Computed values

LiTaO3 in No. 62 by HSE06@PBE => theoretical Eg^dir 4.491 eV [observed: LiTaO3 (R3c): smallest direct gap 4.9 eV (298 K)]
Bi4SeTe5, freestanding sheet by HSE06@PBE => theoretical Eg^dir 1.771 eV
dolomite-type BaB2TiO6, +1% [0001] uniaxial strain by PBEsol => theoretical Eg^dir 2.632 eV
SnPbSi2O8 in No. 44, cell parameters taken from SnGeSi2O8 by mBJ => theoretical Eg^dir 3.923 eV
double perovskite Cs2CuBiCl6, pressure: 2 GPa by PBE+D3 => theoretical Eg^dir 1.634 eV
trigonal LiNbO3, -2% [11-20] uniaxial strain by PBE => theoretical Eg^dir 3.394 eV [observed: unstrained LiNbO3 (R3c): smallest direct gap 4.0 eV (single crystal, 298 K, direct transition)]
HfSnPtSe6 in No. 156 by HSEsol (remark: doubtful: the step to a band edge, which was taken from another method's bands, may not hold here) => theoretical Eg^dir 1.385 eV
SnGe5O3Se3, freestanding sheet by HSEsol => theoretical Eg^dir 2.383 eV
thortveitite-type Mg2P2O7, +0.8% equibiaxial strain in (001) by PBE0@PBE => theoretical Eg^dir 8.384 eV
GaAl2InO6 in No. 8, +2% equibiaxial strain in (001) by PBE => theoretical Eg^dir 2.033 eV
CaPb2Zr3O9 in No. 38 by PBEsol => theoretical Eg^dir 3.317 eV
ZrSiO4 in Cmmm by PBE+U => theoretical Eg^dir 1.436 eV
HfTiO4 in C2, -1% biaxial strain in the (001) plane by B3LYP => theoretical Eg^dir 4.497 eV
HfZrS4 in No. 164, ε_biax = +1.6% in the (0001) plane, all other strains zero by HSEsol => theoretical Eg^dir 2.173 eV
BrF3 in Cmc21, +3% uniaxial strain along [001], other dimensions held by r2SCAN+D3(BJ) => theoretical Eg^dir 2.891 eV
2H-GaSb by GW (G0W0@PBE) => theoretical Eg^dir 0.677 eV [observed: GaSb (P63mc): band gap 0.84 eV (nanostructure, monochromated valence EELS onset)]